Computed values

[r²SCAN] ordered AlAs0.875Sb0.125 (P-4m2): mean electron effective mass = 0.25 m_e
[GGA-PBEsol] TiMo3N4 (P-6m2): density of states within about 0.2 eV of the Fermi level = 0.446 states/eV per atom, shear modulus (Hill average) = 229.0 GPa, Young's modulus (Hill average) = 564.7 GPa, elastic constant C11 = 611.8 GPa, elastic constant C12 = 194.2 GPa, elastic constant C13 = 206.7 GPa
[DFT-LDA] CaLa2CrO6 (R-3): density of states within about 0.2 eV of the Fermi level = 0.587 states/eV per atom, spin polarisation near the Fermi level = 100 %, largest spin moment on one atom = 1.843 μB
[MS0] Hg2Zn3S5 (R3m): hole mass (harmonic mean over directions) = 0.356 m_e
[MEAM (force field)] Cu3Au-type MnNi3, -0.8% (001) biaxial strain (remark: without LO-TO splitting): highest zone-center phonon frequency = 325 cm-1
[MS1] Mg3BN3 (P63/mmc), +0.75% biaxial strain in the (0001) plane: volume = 12.6 Å³/atom; vs lab value: unstrained Mg3BN3 (P63/mmc): volume = 12.46 Å³/atom (diffraction)
[HSE] InGa3SbAs3 (Pm): mean electron effective mass = 0.04 m_e
[MEAM (force field)] MnCoNi10 (C2/m): transverse speed of sound in a polycrystal = 3.119 km/s, elastic Debye temperature = 465.6 K
[GGA-PBEsol] CdIn2SnAs4 (I-42m): elastic constant C44 = 33.99 GPa, Poisson's ratio (Hill average) = 0.302, longitudinal speed of sound in a polycrystal = 3.974 km/s, transverse speed of sound in a polycrystal = 2.117 km/s, elastic Debye temperature = 231.7 K
[HSE] Pb3GeO8 (R-3): hole mass (harmonic mean over directions) = 1.495 m_e
[PET-MAD-S 1.6 (machine-learned potential)] Mg2Sc2Pt3 (R-3m): shear modulus (Hill average) = 41.39 GPa, Young's modulus (Hill average) = 108.8 GPa, elastic constant C11 = 163.6 GPa, elastic constant C12 = 75.05 GPa, elastic constant C13 = 63.35 GPa, elastic constant C33 = 149.8 GPa
[DFT-LDA] MgIn2SnO6 (P-3m1) (remark: doubtful: the gap is so narrow that the bands may be crossed or inverted): calculated band gap = 0.10 eV
[SCAN] TiPdAu2 (Pmmn) (remark: doubtful: it includes the strain energy of another functional's geometry): formation energy = -0.60 eV/atom
[DFT-LDA] Hf2SnS3Te3 (P3m1): volume = 24.7 Å³/atom
[r²SCAN] Lu2BiAsO8 (C2), -1.2% (001) biaxial strain: lowest optical phonon at the zone centre (negative if imaginary) = 82.64 cm⁻¹, mean electronic relative permittivity = 4.603, long-wavelength refractive index (mean over directions) = 2.146
[r²SCAN] L12 Mn3Ge: lattice constant a = 3.782 Å, density = 7.290 g/cm³, mean distance to the nearest neighbour = 2.674 Å, shortest distance from Ge to its first shell of neighbours = 2.674 Å, longest distance from Ge to its first shell of neighbours = 2.674 Å; vs lab value: a = 3.802 Å (powder, X-ray Rietveld refinement)